DFT results

NaCl-type sodium bromide, biaxially strained by +4.5% in the (001) plane by PW91 (remark: without LO-TO splitting) => top optical phonon 153 cm⁻¹ [lab value: NaBr (Fm-3m): highest zone-centre phonon = 135 cm⁻¹ (film, far-infrared transmission)]
Hf₂N₂Zr in R3̄m, rhombohedral, biaxially strained by -1.2% in the (101̄0) plane by GGA-PBE => lattice constant a 3.248 Å, lattice constant c 23.12 Å, density 11.34 g/cm³, mean distance to the nearest neighbour 2.250 Å, shortest distance from Zr to its first shell of neighbours 2.290 Å, longest distance from Zr to its first shell of neighbours 2.307 Å
shandite Co₃S₂Sn₂, biaxially strained by +1% in the (0001) plane by GGA-PBE => net moment 0.14 μB per atom [lab value: unstrained Co3S2Sn2 (shandite, R-3m): saturation moment per atom = 0.124 μB (single crystal)]
lead metastannate in Amm2, orthorhombic, biaxially strained by +0.75% in the (010) plane by PET-MAD-S 1.6 (machine-learned potential) (remark: without LO-TO splitting) => top optical phonon 637 cm⁻¹
O₉TeW₂ in Cmmm, orthorhombic by GGA-PBE => volume 15.2 Å³ per atom
cristobalite-type AlPO4 in I-4 by MACE-MPA-0 (machine-learned potential) => bulk modulus 23 GPa [lab value: AlPO4 (α-quartz type, P3121): bulk modulus = 29.3 GPa (298 K, adiabatic, Hill average from single-crystal constants, ultrasonic pulse)]
Hf₂Si₁₀W₃ in C2/m, monoclinic by PET-OMat-S (machine-learned potential) (remark: without LO-TO splitting) => top optical phonon 377 cm⁻¹
W2MoSi6 in C2/m, +0.5% biaxial strain in the (010) plane by r²SCAN => density of states within about 0.2 eV of the Fermi level 0.072 states/eV per atom, energy relative to the unstrained cell 1.137 meV/atom, mean in-plane stress, positive in tension 2.720 GPa
rock-salt ZrN in Fm-3m by GGA-PBEsol => volume 11.8 Å³ per atom [lab value: volume = 11.99 Å³/atom (diffraction)]
gamma-stannous fluoride in P4₁2₁2, tetragonal, biaxially strained by +1% in the (001) plane by LAK => volume 18.2 Å³ per atom [lab value: unstrained SnF2 (P212121): volume = 18.11 Å³/atom (diffraction)]
NiSi₄Zr in R3̄m, rhombohedral, in the unit cell of TiNiSi₄ by r²SCAN => calculated band gap 0.00 eV
MgO₄SiZn in Imma, orthorhombic, uniaxial strain ∥ [001]: +2.4%, transverse dimensions constant by rigid-ion Morse (force field) => energy relative to the unstrained cell 4.778 meV/atom, uniaxial stress, positive in tension 6.365 GPa
Pd₄Se in P4̄2₁c, tetragonal by r²SCAN => density 10.56 g/cm³, mean distance to the nearest neighbour 2.471 Å, lattice constant a 5.276 Å, lattice constant c 5.701 Å, mean distance from the Se site to its 8 nearest neighbours 2.492 Å [lab value: density = 10.74 g/cm³ (pycnometry), a = 5.232, c = 5.647 Å (tetragonal)]
NiAs-type PtSb in P63/mmc by GGA-PBEsol => density 12.79 g/cm³, mean distance to the nearest neighbour 2.751 Å, lattice constant a 4.166 Å, lattice constant c 5.471 Å, mean distance from the Pt site to its 8 nearest neighbours 2.759 Å [lab value: a = 4.13, c = 5.47 Å (NiAs type)]
stishovite (silica) in P4₂/mnm, tetragonal by LDA (remark: doubtful: it includes the strain energy of another functional's geometry) => energy of formation -3.14 eV per atom [lab value: formation enthalpy = -874.4 kJ/mol (stishovite, 298 K)]
GeSi₃Ti₄ in P2/m, monoclinic, biaxially strained by -1% in the (001) plane by PET-OMat-S (machine-learned potential) => volume 14.9 Å³ per atom
MgCu2SiSe4 in Pmn21, -4.5% uniaxial strain along [100] by GGA-PBEsol => mean electron mass 0.12 electron masses
Co₂CuRu in Imm2, orthorhombic, uniaxial [010] strain of -4.5% by GGA-PBEsol => volume 11.2 Å³ per atom
Al₂As₂In₂PSb in Pm, monoclinic, biaxially strained by -2% in the (100) plane by HSE => calculated band gap 1.00 eV
CsCl-type rhodium aluminide by r2SCAN+rVV10 => density of states within about 0.2 eV of the Fermi level 0.237 states/eV per atom, mean Fermi velocity 6.143 10⁵ m/s, Drude plasma energy (mean over directions) 4.949 eV, resistivity times mean free path, ρλ (mean over directions) 17.58 10⁻¹⁶ Ω m²
BInP₂ in R3m, rhombohedral, biaxially strained by -1% in the (0001) plane by PBE+D3 => volume 17.9 Å³ per atom
Zr3HfO8 in Amm2, +1.5% biaxial strain in the (001) plane, other dimensions held by GGA-PBEsol => calculated band gap 3.81 eV
Ca₂NbO₆Ti in P4/mmm, tetragonal by MACE-MPA-0 (machine-learned potential) => volume 12.5 Å³ per atom
HfSi2C2Sn in P3m1 by GGA-PBEsol => density 7.057 g/cm³, mean distance to the nearest neighbour 2.093 Å, lattice constant a 3.121 Å, lattice constant c 10.53 Å, mean distance from the Hf site to its first shell of neighbours 2.801 Å
O₆Sr₂TiZr in Pmm2, orthorhombic by GLLB-SC (remark: doubtful) => hole mass (harmonic mean over directions) 1.801 m_e
CoCuNi in I4mm, tetragonal by MACE-MPA-0 (machine-learned potential) (remark: without LO-TO splitting) => top optical phonon 233 cm⁻¹
SSe₂Zn₃ in Immm, orthorhombic by GGA-PBEsol => density of states within about 0.2 eV of the Fermi level 0.219 states/eV per atom
4H-GeC in P63mc, +2% biaxial strain in the (0001) plane, other dimensions held by r²SCAN => lowest optical phonon at the zone centre (negative if imaginary) 123.5 cm⁻¹
O₈TiVW₂ in Immm, orthorhombic, (001) in-plane biaxial strain of +2.4%, no out-of-plane cell relaxation by HSE (remark: not the ground state) => net moment 0.25 μB per atom
Li₂NbO₆Ta in R3̄, rhombohedral by LDA => mean electron mass 0.60 electron masses
GaInSe₂ in I222, orthorhombic by PET-MAD-S 1.6 (machine-learned potential) => volume 26.1 Å³ per atom
BaFe₂P₂ in I4/mmm, tetragonal, at a pressure of 5 GPa by GGA-PBEsol => change in volume -4.633 %